First-principles data

DFT (r2SCAN) gives tetragonal LiBaAl3N4 in I41/a a bulk modulus of 135 GPa. DFT (r2SCAN) gives rhombohedral Nb3Fe3Al2 in R-3m a bulk modulus of 162 GPa. DFT (r2SCAN) gives monoclinic Sc5Hf6N12 in C2/m a bulk modulus of 221 GPa. r²SCAN+rVV10 gives monoclinic LiSr3AlSb2Se2 in P2/m a bulk modulus of 44 GPa. DFT (r2SCAN) gives tetragonal Co5B2As in I4/mcm a bulk modulus of 220 GPa. In experiments on InSe (R3m), the bulk modulus is 34.6 GPa (the Reuss average, a lower bound, from the elastic constants). r²SCAN+rVV10 gives orthorhombic InSe in Pnnm a bulk modulus of 32 GPa. DFT (r2SCAN) gives Mg9V2O12 in C2/m a bulk modulus of 160 GPa. Experiment gives TaO2F (Pm-3m) a bulk modulus of 36 GPa. DFT (r2SCAN) predicts that tetragonal TaO2F in P4/mbm has a bulk modulus of 126 GPa.